DFT results

At the r²SCAN+D4 level, CrGe₂LiO₆ pyroxene (remark: in its own antiferromagnetic order) shows a magnetic moment per atom of 0.00 μB/atom.
According to DFT-LDA, BNaO₈Si₃ (space group P1̄) has a K0 of 76 GPa. In the lab, BNaO8Si3 (P-1) shows a bulk modulus of 69.8 GPa (triclinic feldspar, B ordered in T1o, single crystal, 300 K, high-pressure single-crystal X-ray diffraction).